Computed values

WC predicts that Pd4SiGe3 (space group I4mm) (-0.8% uniaxial strain along [100]) has a density of states within about 0.2 eV of the Fermi energy of 0.263 states/eV per atom, a strain energy E_s of 0.607 meV/atom and an axial stress under uniaxial loading (tensile positive) of -1.624 GPa. PBEsol+D3 predicts that In4NPAs2 (space group Pm) (-1.2% uniaxial strain along [010]) has a mean atomic volume of 23.7 Å³ per atom. DFT (PBE) gives Ti5W3 (space group Im-3m) a mean atomic volume of 16.2 Å³ per atom. RPBE predicts that CaPt2Al9 (space group P6/mmm) has a calculated E_gap of 0.00 eV. revPBE gives dibarium nitride (space group R-3m) (at 0.5 GPa) a density of states within about 0.2 eV of the Fermi energy of 0.608 states/eV per atom and a mean magnitude of the group velocity on the Fermi surface of 2.814 10⁵ m/s. DFT (PBE) gives a free-standing 2D crystal of Ga2SeS (+1% biaxial strain in its plane) a calculated minimum direct energy gap of 1.927 eV. DFT (PBEsol) predicts that hafnium orthosilicate (space group F-43m) has an average electron effective mass of 0.65 m₀. DFT (PBE) gives SiGe5N8 (space group I-4) (+1.5% biaxial strain in the (001) plane) an average electron effective mass of 0.24 m₀. Experimentally, unstrained WS2 (3R, R3m) has a = 3.149, c = 18.434 Å and a density of 7.73 g/cm³. PBE+D3(BJ) gives 3R-WS2 (space group R3m) (-2% biaxial strain in the (10-10) plane) a lattice constant c of 17.76 Å, a theoretical density of 8.172 g/cc, an average nearest-neighbor distance of 2.395 Å, a distance from tungsten to the closest atom in its first coordination shell of 2.394 Å, a longest W–neighbour distance in the first coordination sphere of 2.412 Å and a strain perpendicular to the (10-10) plane of 0.586 %. DFT (PBE) predicts that TiNbRu2 (space group Pmma) (-1% biaxial strain in the (001) plane) has a mean atomic volume of 15.1 Å³ per atom. SCAN predicts that GaInN2 (space group R-3m) has a mean atomic volume of 11.0 Å³ per atom. HSEsol gives Pb2Cd2SnS5 (space group R3m) a calculated E_gap of 0.94 eV. In the lab, unstrained SrSnO3 (Pnma) shows an optical gap of 4.1 eV (roughly, an indirect gap, at an unstated temperature). PBE+D3(BJ) gives SrSnO3 (space group Imma) (+0.75% biaxial strain in the (001) plane) a calculated E_gap of 1.40 eV. DFT (r2SCAN) gives Au2ClBr (space group Amm2) a density of states within about 0.2 eV of the Fermi energy of 0.147 states/eV per atom. In the lab, CsLaNb2O7 (P4/mmm) shows a = 3.908, c = 11.16 Å (296 K, diffraction). DFT (PBEsol) gives Dion–Jacobson layered perovskite CsLaNb2O7 a cell parameter a of 3.879 Å, a lattice constant c of 11.25 Å, a theoretical density of 5.590 g/cc, an average nearest-neighbor distance of 2.099 Å, a distance from lanthanum to the closest atom in its first coordination shell of 2.667 Å and a longest La–neighbour distance in the first coordination sphere of 2.743 Å. DFT (r2SCAN) gives a sheet of CoNiO4 (+2% uniaxial strain along a shortest lattice vector) a maximum spin magnetic moment on a single atom of 0.896 Bohr magnetons, a strain energy E_s of 3.799 meV/atom and an in-plane uniaxial stress (+ tensile, − compressive) of 2.680 N/m. DFT (PBE) predicts that LiY3Pd2Mg2 (space group R-3m) has a mean atomic volume of 23.9 Å³ per atom. DFT (r2SCAN) predicts that WTiSi4 (space group Cmme) has a theoretical density of 6.946 g/cc, an average nearest-neighbor distance of 2.621 Å, a cell parameter a of 4.535 Å, a b-axis lattice constant of 7.955 Å, a lattice constant c of 9.120 Å and a mean bond length between the Ti site and its 10 nearest neighbours of 2.638 Å. DFT (PBEsol) gives Ga4P2SbAs (space group Cm) (+1.2% biaxial strain in the (001) plane) a cell parameter a of 15.03 Å, a b-axis lattice constant of 4.040 Å, a lattice constant c of 6.890 Å, a theoretical density of 4.848 g/cc, an average nearest-neighbor distance of 2.419 Å and a distance from phosphorus to the closest atom in its first coordination shell of 2.343 Å. DFT (r2SCAN) gives TaNbVN3 (space group Pm) (-2.4% biaxial strain in the (100) plane) a cell parameter a of 5.057 Å, a b-axis lattice constant of 2.824 Å, a lattice constant c of 8.231 Å, a theoretical density of 10.36 g/cc, an average nearest-neighbor distance of 2.130 Å and a distance from niobium to the closest atom in its first coordination shell of 2.147 Å. SevenNet-0 (machine-learned potential) predicts that Fe7Pt8Mn (space group Cmmm) has a mean atomic volume of 14.0 Å³ per atom. EAM (force field) gives NiCoPt2 (space group Cmmm) (+2% biaxial strain in the (010) plane) a mean atomic volume of 12.8 Å³ per atom. DFT (PBE) predicts that NaTaS3 (space group R3c) (remark: doubtful) has a static dielectric constant ε_0 of 44.8. Measurements on ZnGeN2 (Pna21) find a band gap of 3.2 eV (powder, diffuse reflectance at room temperature). hybrid DFT (HSE06) predicts that zinc germanium nitride (space group P3m1) has a calculated E_gap of 0.34 eV. hybrid DFT (HSE06) gives HfTi2VSe8 (space group Pmmm) a maximum spin magnetic moment on a single atom of 1.749 Bohr magnetons. DFT (PBE) gives a sheet of AlN a lowest ω_opt(Γ) (< 0 if imaginary) of 414.9 1/cm. GFN1-xTB (tight binding) predicts that InGaAlAs3 (space group P3m1) has a polycrystalline shear modulus in the Voigt-Reuss-Hill approximation of 17.69 GPa, an isotropic Young's modulus in the Voigt–Reuss–Hill (VRH) scheme of 48.35 GPa, an elastic stiffness constant C11 of 92.30 GPa, an elastic stiffness constant C12 of 45.77 GPa, an elastic stiffness constant C13 of 42.63 GPa and an elastic stiffness constant C33 of 96.85 GPa. MACE-MPA-0 (machine-learned potential) gives ZrSi3O8 (space group C222) a mean atomic volume of 10.2 Å³ per atom. MACE-MPA-0 (machine-learned potential) gives ScCu3S3 (space group R-3) a formation enthalpy of -0.79 eV atom⁻¹. LDA (VWN) gives MgAl2SiO6 (space group P-3m1) (+3% biaxial strain in the (0001) plane, other dimensions held) a directional harmonic mean hole mass ⟨1/m_h*⟩⁻¹ of 1.333 m₀. When GaAs (cubic, F-43m) is measured, the Debye temperature is 344 K. DFT (PBE) predicts that wurtzite gallium(III) arsenide has a Debye temperature from elastic constants of 318.8 K. When Si0.5Ge0.5 (alloy, amorphous) is measured, the optical gap is 1.43 eV (film, hydrogenated a-Si,Ge:H, about 50 at.% Ge, magnetron sputtered, Tauc plot). GFN1-xTB (tight binding) gives SiGe (space group Imm2) (+0.5% biaxial strain in the (010) plane) a calculated E_gap of 0.27 eV.